DFT results

When CrMoN2 (chromium molybdenum nitride) (P-3m1) (-0.75% isotropic strain within the (11-20) plane) is calculated with GGA-PBE (remark: doubtful), the lattice parameter a is 2.782 angstrom, the c-axis lattice parameter is 5.355 angstrom, the calculated density is 8.089 g cm⁻³, the ⟨dNN⟩ is 2.062 angstrom, the shortest center-to-vertex distance in the Mo coordination polyhedron is 2.156 angstrom and the longest Mo–X distance (X = first-shell neighbor) is 2.160 angstrom.
When SrCaPb2Se6 (strontium calcium lead selenide) (I-42m) is calculated with MACE-MPA-0 (machine-learned potential), the formation energy is -0.8 eV atom⁻¹.
We ran r²SCAN on InGaNSb (Pmc21) (+1% uniaxial strain along [001]) and found that its density of states within about 0.2 eV of the Fermi energy is 0.097 states/eV per atom, its strain energy is 0.847 meV/atom and its σ_uniaxial (tensile > 0) is 1.290 GPa.
We ran r²SCAN on NbMo5N6 (C2/m) (+1.5% uniaxial strain along [001]) and found that its density of states within about 0.4 eV of the Fermi energy is 0.430 states/eV per atom, its strain energy is 4.268 meV/atom and its σ_uniaxial (tensile > 0) is 8.887 GPa.
When HfTaV2S8 (hafnium tantalum vanadium sulfide) (P2/m) is calculated with DFT-LDA (remark: doubtful: the cells may be in different spin or electronic states, so their differences needn't come from the stated change), the magnetization M is 0.1 μB/atom.
We ran GGA-PBEsol on TaGeSi (I4mm) and found that its density of states within about 0.2 eV of the Fermi energy is 0.277 states/eV per atom.
We ran GFN1-xTB (tight binding) on 3R-tungsten(IV) selenide and found that its volume per atom is 19 Å³ per atom. Measurements on WSe2 (P63/mmc) find a volume of 20.26 Å³/atom (diffraction).
When Ba2Mn2Sb3Bi (Immm) is calculated with GGA-PBE, the lattice parameter a is 4.489 angstrom, the b-axis length is 4.561 angstrom, the c-axis lattice parameter is 24.48 angstrom, the calculated density is 6.355 g cm⁻³, the ⟨dNN⟩ is 3.077 angstrom and the shortest center-to-vertex distance in the Sb coordination polyhedron is 2.741 angstrom.
When Hg3Zn3OTe5 (P3m1) is calculated with MACE-MPA-0+D3(BJ) (machine-learned potential), the formation energy is -0.2 eV atom⁻¹.
We ran PBE0 on InGaAl2P4 (indium gallium aluminum phosphide) (P3m1) (+1.5% isotropic strain within the (0001) plane) and found that its computed Eg (direct) is 2.441 eV.
When the Co-Ru-Ta compound CoRuTa4 (P4/mmm) is calculated with SevenNet-0 (machine-learned potential), the elastic tensor component C44 is 7.26 GPa.
We ran DFT-LDA on GeScGaS4 (R3m) and found that its density of states within about 0.2 eV of the Fermi energy is 0.257 states/eV per atom.
We ran GGA-PBEsol on V2WCN2 (Amm2) (+4.5% (001) biaxial strain, out-of-plane dimension fixed) and found that its density of states within about 0.2 eV of the Fermi energy is 0.119 states/eV per atom, its strain energy is 97.53 meV/atom and its direction-averaged in-plane stress σip (positive for tension) is 34.36 GPa.
We ran HSEsol on Pb2BiVO6 (Amm2) and found that its computed Eg (direct) is 2.016 eV.
We ran vdW-DF-C09 on B1 aluminium nitride (pressure: 3 GPa) and found that its computed Eg (direct) is 5.754 eV. Experimentally, AlN (F-43m) has a smallest direct gap of 5.93 eV (film, spectroscopic ellipsometry).
We ran GGA-PBE on Al4AsPSb2 (P1) and found that its volume per atom is 26 Å³ per atom.
When Ga2TeSe (P-6m2) (pressure: 2 GPa) is calculated with rVV10, the volume per atom is 27 Å³ per atom.
When SrPbMn4O6 (strontium lead manganese oxide) (Cmmm) is calculated with r2SCAN+rVV10, the magnetization M is 1.3 μB/atom.
When Y2Sc4InN7 (R3m) (+1% biaxial strain in the (11-20) plane) is calculated with GGA-PBE (remark: doubtful), the electron band mass is 0.31 m_e.
When La2ScInO6 (lanthanum scandium indium oxide) (Fm-3m) is calculated with B3LYP, the computed Eg (direct) is 4.718 eV.
When KMnH3 (potassium manganese hydride) (Pm-3m) (lattice fixed to that of RbMnH3) is calculated with GGA-PBEsol, the isotropic shear modulus μ (Hill approximation) is 29.72 GPa, the Young's modulus (Voigt–Reuss–Hill average) is 69.17 GPa, the largest single-site spin moment (m_max) is 4.068 Bohr magnetons, the isotropic Poisson ratio (VRH) is 0.164, the polycrystalline longitudinal sound velocity is 5.384 km s⁻¹ and the isotropic aggregate VS is 3.414 km s⁻¹.
We ran GGA-PBE on rock-salt ScN (Fm-3m) (+1.5% biaxial strain in the (001) plane) and found that its lowest ω_opt(Γ) (< 0 if imaginary) is 230.3 cm⁻¹.
When NbMo3Se8 (niobium molybdenum selenide) (Pmm2) (-2.25% isotropic strain within the (001) plane) is calculated with DFT-LDA (remark: doubtful), the density of states within about 0.4 eV of the Fermi energy is 0.275 states/eV per atom.
We ran r²SCAN on WO3 (tungstia) (P-42_1m) (+2.4% isotropic strain within the (001) plane) and found that its computed Eg (direct) is 2.086 eV. In experiments on unstrained WO3 (P21/c), the smallest direct gap is 3.5 eV (direct optical gap, photoelectrochemical).